compound & symmetry & case & functional & remark & result & measured \\
\hline
Ba2CuSi2O7 & P-421m & - & PBEsol+U & - & maximum site-projected spin moment 0.783 μB & - \\
monoclinic InBiSb$_{2}$S$_{3}$Te$_{3}$ & #8 & Cm chemical order, 100% hetero-pairs & r2SCAN+D3(BJ) & - & conduction-band effective mass 0.20 m0 & - \\
tetragonal NbCu$_{2}$ & #139 & using the MoCu$_{2}$ cell parameters & MACE-MPA-0 (machine-learned potential) & - & elastic stiffness constant C$_{44}$ 104.7 GPa; Hill-averaged Poisson ratio 0.380; longitudinal wave speed c$_{L}$ in a polycrystal 5.160 km/s; isotropic aggregate V$_{S}$ 2.267 km/s; θ$_{D}$ from the mean sound velocity 321.5 K & - \\
monoclinic SO$_{3}$ & #14 & (001) in-plane biaxial strain of +3% & PET-OMat-S+D3(BJ) (machine-learned potential) & - & energy relative to the unstrained structure 3.295 meV/atom; avg. in-plane stress (+ = tension) 1.079 GPa & - \\
monoclinic Zr$_{2}$VCo$_{2}$Cu & #12 & - & PBEsol & - & cell volume per atom 14.2 A^3/atom & - \\
hexagonal Hf$_{3}$Zr$_{3}$RuSb$_{2}$ & #189 & - & TPSS & - & electronic DOS in a window of about ±0.2 eV centered on the Fermi energy 0.931 states/eV per atom & - \\
tetragonal Y$_{2}$Sc$_{2}$O & #123 & - & MACE-MPA-0 (machine-learned potential) & - & E$_{f}$ -1.18 eV per atom & - \\
trigonal SnGe$_{4}$Si & #156 & - & PBEsol & - & cell volume per atom 24.2 A^3/atom & - \\
cubic KTaO$_{3}$ & - & (110) in-plane biaxial strain of +1% & HSE06+BSE & - & real part of the complex refractive index at 589 nm with excitonic effects 2.389 & unstrained KTaO3 (cubic perovskite, Pm-3m): refractive index 2.24 (at 633 nm, 298 K) \\
K2NiF4-type Ca2GeO4 & I4/mmm & - & mBEEF & - & cell volume per atom 11.8 A^3/atom & Ca2GeO4 (Pnma): volume 14.46 Å³/atom (295 K, diffraction) \\
tetragonal La$_{2}$CuIrAs$_{2}$O$_{2}$ & #115 & (001) in-plane biaxial strain of -3% & r2SCAN & - & cell volume per atom 17.9 A^3/atom & - \\
rhombohedral CdNiC$_{2}$O$_{6}$ & #148 & - & PBEsol+DMFT & - & largest persistent d-electron local moment in the paramagnet 1.871 μB; maximum short-time (τ = 0) d-shell moment 1.905 μB & - \\
rhombohedral WCl$_{6}$ & #148 & - & HSE06+D3 & - & cell length a 6.320 Å; lattice parameter c 17.20 Å; volumetric mass density 3.320 g cm⁻³; mean NN distance 2.280 Å; minimum first-shell distance around Cl 2.280 Å; distance from chlorine to the furthest atom in its first coordination sphere 2.280 Å & a = 6.09, c = 16.68 Å (α), density 3.52 g/cm³ (288 to 298 K) \\
tetragonal Cu$_{3}$SiTe$_{4}$ & #121 & - & HSE06 & doubtful: it includes the strain energy of another functional's geometry & E$_{f}$ -0.18 eV per atom & - \\
trigonal MgBeZn$_{4}$Se$_{6}$ & #156 & - & SevenNet-0 (machine-learned potential) & - & lowest zone-center optical phonon frequency (negative if imaginary) 31.50 cm-1 & - \\
tetragonal CaGeAs$_{2}$ & #122 & - & optB86b-vdW & - & calculated E$_{gap}$ 0.23 eV & - \\
orthorhombic ordered PbS$_{0.25}$Se$_{0.25}$Te$_{0.5}$ & #69 & - & HSE06 & - & calculated E$_{gap}$ 0.75 eV & - \\
trigonal Sr$_{2}$NiPtO$_{6}$ & #164 & using the Ba$_{2}$NiPtO$_{6}$ cell parameters & WC & - & directionally averaged hole effective mass (harmonic mean) 2.782 m0 & - \\
orthorhombic In$_{4}$SnSb$_{2}$Se & #40 & - & PBEsol & - & E$_{f}$ -0.10 eV per atom & - \\
Ba4Zn6TlCdSn8 & I-42m & - & r2SCAN & doubtful: the k-mesh, or the interpolation on it, may be too coarse & cell length a 6.877 Å; lattice parameter c 22.75 Å & - \\
SrMnSb & P4/nmm & at 4.5 GPa & HSE06 & - & elastic stiffness constant C$_{13}$ 36.51 GPa; elastic stiffness constant C$_{33}$ 113.0 GPa; elastic stiffness constant C$_{44}$ 28.78 GPa; maximum site-projected spin moment 4.323 μB; Hill-averaged Poisson ratio 0.260; longitudinal wave speed c$_{L}$ in a polycrystal 4.405 km/s & - \\
Al7PAs2Sb4 & R3m & - & r2SCAN & - & cell volume per atom 26.2 A^3/atom & - \\
Gd2BiO2 & I4/mmm & +1% biaxial strain in the (001) plane & HSE12s & - & total magnetic moment per atom 2.81 μ_B/atom & - \\
tetragonal TiTa$_{2}$Cu & #99 & - & r2SCAN & - & electronic DOS in a window of about ±0.2 eV centered on the Fermi energy 0.934 states/eV per atom; average electron speed at the Fermi level 3.685 10⁵ m/s & - \\
rhombohedral La$_{6}$IrO$_{12}$ & #148 & (0001) in-plane biaxial strain of +2% & SevenNet-l3i5+D3(BJ) (machine-learned potential) & - & cell volume per atom 16.3 A^3/atom & - \\
cubic MnIr$_{2}$Sn & #225 & - & PBEsol & - & electronic DOS in a window of about ±0.2 eV centered on the Fermi energy 0.499 states/eV per atom; average electron speed at the Fermi level 3.669 10⁵ m/s; spin polarization around the Fermi energy 16.61 %; maximum site-projected spin moment 3.703 μB & - \\
monoclinic ZrVSe$_{4}$ & #10 & - & vdW-DF-C09 & - & electronic DOS in a window of about ±0.2 eV centered on the Fermi energy 0.603 states/eV per atom; spin polarization around the Fermi energy 81.81 %; maximum site-projected spin moment 1.251 μB & - \\
BaSrZr2O6 & Amm2 & - & PBE0@PBE & - & calculated E$_{gap}$ 5.86 eV & - \\
orthorhombic InNi$_{4}$ & #71 & AFM, alternating (110) planes & PBEsol & - & electronic DOS in a window of about ±0.4 eV centered on the Fermi energy 1.563 states/eV per atom; maximum site-projected spin moment 0.000 μB; E − E(FM start) 7.53 meV per Ni atom & - \\
cubic TiRu$_{2}$Si & #225 & uniaxial [110] strain of +0.5% & optB88-vdW & - & cell volume per atom 13.7 A^3/atom & - \\
rhombohedral CrAlF$_{6}$ & #148 & - & PBEsol+DMFT & - & largest persistent d-electron local moment in the paramagnet 2.944 μB; maximum short-time (τ = 0) d-shell moment 3.025 μB & - \\
Au2CuSbS4 & I-42m & - & r2SCAN & - & calculated E$_{gap}$ 0.00 eV & - \\